Simulation summary

RPBE gives ScCuS2 [P3m1] (-1.6% uniaxial strain along [0001]) a strain energy of 1.750 meV per atom and an axial stress under uniaxial loading (tensile positive) of -1.757 GPa.

r2SCAN predicts that AlAs3In2 [P3m1, #156] has a Debye temperature derived from elastic moduli of 286.6 K.

r2SCAN predicts that alpha-germanium nitride (-2% biaxial strain in the (0001) plane) has a theoretical band-gap energy of 3.12 eV.

HSEsol gives GdYN2 [P-6m2] a theoretical band-gap energy of 1.03 eV.

PBEsol gives C2CaHgO6 [R-3, #148] a frequency of the lowest Γ-point optical mode (negative values denote imaginary frequencies) of 69.59 cm⁻¹.

PBEsol predicts that cubic perovskite cesium tin bromide (remark: doubtful: the gap is so narrow that the bands may be inverted) has a me* of 0.07 m_0.

PBE gives Fe4PSb [P4mm, #99] (on the lattice of Fe4AsP) an electronic DOS in a window of about ±0.4 eV centered on the Fermi energy of 0.957 states/eV per atom and a largest on-site spin moment of 2.119 μB.

As measured, SrSnO3 (Pnma) has a band gap of 3.9 eV (powder, 295 K, UV-Vis-NIR reflectance). HSE06 predicts that cubic SrSnO3 [Pm-3m] has a theoretical band-gap energy of 2.77 eV.